DFT results

r2SCAN meta-GGA predicts that CaZrAl8 in C2/m has a volume of 19.4 Å³ per atom.
PET-OMat-S (machine-learned potential) predicts that orthorhombic In2TlGaTe4 in I222 (-3.6% (100) biaxial strain) has a volume of 31.4 Å³ per atom.
DFT (PBEsol) predicts that Pb3ZrSn2O9 in Amm2 has a volume of 14.0 Å³ per atom.
SevenNet-l3i5 (machine-learned potential) gives orthorhombic sodium cuprate(III) in Cmc21 a volume of 12.4 Å³ per atom. As measured, NaCuO2 (C2/m) has a volume of 11.45 Å³/atom (diffraction).
rev-vdW-DF2 gives trigonal In4NI in P3m1 a volume of 24.6 Å³ per atom.
DFT (PBEsol) predicts that orthorhombic TiWVN3 in Imm2 has a volume of 9.3 Å³ per atom.
DFT (PBEsol) gives Si3GeO8 in C2/m a volume of 8.2 Å³ per atom.
PET-OMat-S+D3(BJ) (machine-learned potential) gives orthorhombic Ta3NbSe16I2 in F222 (+1% strain applied along the [001] axis) a volume of 25.5 Å³ per atom.